Calculations on ordered HfSi0.5Ge0.5O4 (No. 71) with SevenNet-l3i5 (machine-learned potential) yield a shear modulus (Hill average) of 115.6 GPa, a Young's modulus (Hill average) of 296.1 GPa, a highest zone-centre vibration of the computed cell of 780.3 cm⁻¹, an energy of mixing from HfSiO4 and HfGeO4 in the Cmmm structure of -0.890 meV/atom, a Poisson's ratio (Hill average) of 0.281 and a longitudinal speed of sound in a polycrystal of 7.096 km/s.

With AM05, we obtain for Co2MoVSi2 (No. 115) a largest spin moment on one atom of 0.000 μB.

Calculations on Zn2MgAu3 (No. 164) with DFT (PBEsol) yield a longitudinal speed of sound in a polycrystal of 3.514 km/s, a transverse speed of sound in a polycrystal of 1.563 km/s and an elastic Debye temperature of 208.5 K.

Calculations on Al3GaB4N4As4 (P-6m2) with mBJ yield a computed band gap of 0.25 eV.

With PBE+D3, we obtain for a neutral H interstitial in zinc-blende ZnSe (F-43m) (32-atom cell, Zn-rich) (remark: doubtful: it includes the strain energy of another functional's geometry) a defect formation energy of 2.34 eV.

Calculations on the (11-20) surface plane of NbNaSe2 (No. 194) (8.8 Å thin film) with PET-OMAD-S+D3(BJ) (machine-learned potential) yield a surface energy of 1.52 J/m2.

Calculations on the (111) surface plane of fluorite-type lutetium dihydride (11.6 Å thin film) with r2SCAN+D3(BJ) yield a density of states within about 0.2 eV of the Fermi level of 0.194 states/eV per atom.

With hybrid DFT (HSE06), we obtain for a neutral Va(Al) center (site 2 of 4) in ordered AlTe0.25Se0.25S0.5 (No. 156) (cell size N_atoms = 32) (remark: doubtful) a net spin moment of the cell of 0.998 μB.

With PBE+D3, we obtain for N substituting for O (next to 3 Mg and 1 Zn) in MgZnO2 (P3m1) (under +0.8% of biaxial strain in the (0001) plane, 16.7% N) a net spin moment of the cell of 1 μB and a largest spin moment on one atom of 0.664 μB.

With hybrid DFT (HSE06), we obtain for the (11-20) surface plane of ordered Hg0.5Cd0.5Se0.5Te0.5 (No. 160) (9.1 Å thin film) an ionization energy of 5.80 eV.

With LAK, we obtain for Zr2Al4C5 (No. 166) a density of states within about 0.4 eV of the Fermi level of 0.144 states/eV per atom.

Calculations on a neutral Va(Fe) center in NiFe (No. 166) (32-atom supercell, Ni-rich conditions) with PET-OMat-S (machine-learned potential) yield a defect formation energy of 1.55 eV.

Calculations on the (11-20) surface plane of ordered Mg0.2Hg0.2Zn0.6S (No. 160) (7.8 Å thin film) with DFT (PBEsol) yield a mean distance to the nearest neighbour of 2.306 Å, a distance between the film's outermost nuclei of 6.781 Å and a shortest distance between two atoms of 2.243 Å.

With DFT (PBE), we obtain for ordered Sr0.5Ca0.5Al2Si2 (No. 10) a lattice constant a of 7.226 Å, a lattice constant b of 4.198 Å, a lattice constant c of 7.282 Å and a β of the conventional cell of 90.01 °.

Calculations on lanthanum aluminium oxide (No. 74) with LAK yield a volume of 11.1 Å³/atom. When LaAlO3 (Pm-3m) is measured, the volume is 11.11 Å³/atom (diffraction).

Calculations on a Bi(Se) center in elemental selenium (No. 152) (1 out of 27) with r2SCAN+D3(BJ) yield a computed gap between filled and empty levels of 0.000 eV.